DFT results

When rhombohedral HgCd3Te4 [R3m] ([1-100] axis strained uniaxially by +1.5%) is calculated with DFT-HSE06, the theoretical band gap E_g is 0.9 eV. When Cd0.75Hg0.25Te (alloy, F-43m) is measured, the optical gap is 1.03 eV (film, electrodeposited, annealed at 300 C, optical absorption). When cubic TlLi3 [Fm-3m] (external pressure of 1.5 GPa) is calculated with SOGGA (remark: without LO-TO splitting), the maximum zone-center phonon frequency (no LO-TO splitting) is 376 cm^-1. When hexagonal Mg3BN3 (ε_biax = -0.75% in the (0001) plane) is calculated with DFT-r2SCAN, the volume per atom is 12 Å³/atom. As measured, unstrained Mg3BN3 (P63/mmc) has a volume of 12.46 Å³/atom (diffraction). We ran DFT-PBEsol on RbAsS2 [Cc] (+1% biaxial strain in the (010) plane) and found that its volume per atom is 32 Å³/atom.